Calculated properties

compound & space group & case & experimental value & functional & result \\
\hline
Sr₂ZnS₃ & Pnma, No. 62 & - & - & r²SCAN+rVV10 & net spin moment 0.00 μ_B/atom \\
NbFe₆Ge₆ & P6/mmm, No. 191 & - & - & r²SCAN+DMFT at 600 K with a fixed double counting, paramagnetic, with an assumed rate for phonons & ρ_DMFT(600 K) 129 μΩ cm \\
LiEr₄Ge₄ & Pnma, No. 62 & - & - & r²SCAN & volumetric mass density 8.23 g/cm^3; formation energy with respect to competing phases -20 meV/atom; DOS at EF 0.36 per eV per atom \\
LiInO₂ (lithium indate) & I4₁/amd, No. 141 & - & optical gap 4.0 eV (from a Tauc plot, at an unstated temperature, by diffuse reflectance, on a powder) & HSE06+D3 & calculated band gap 3.62 eV \\
Ca₆TiO₈ & Fm3̄m, No. 225 & - & - & Slack's formula on r²SCAN's elastic constants & phonon thermal conductivity at room temperature (Slack model) 18.15 W/m·K \\
Hf2Al4C5 & R-3m & - & - & r²SCAN & volumetric mass density 6.73 g/cm^3; formation energy with respect to competing phases 19 meV/atom; E_coh 6.47 eV/atom; DOS at EF 0.16 per eV per atom \\
Cd₄SeS₃ & Pmn2₁, No. 31 & - & - & r²SCAN+rVV10 & heat of formation -0.77 eV/atom \\
Bi2TeS2 & R3m & temperature: 300 & - & HSE06+D3 & HSE06 κph(300 K) along the crystallographic c axis from the Peierls–Boltzmann equation 1.13 W/m·K \\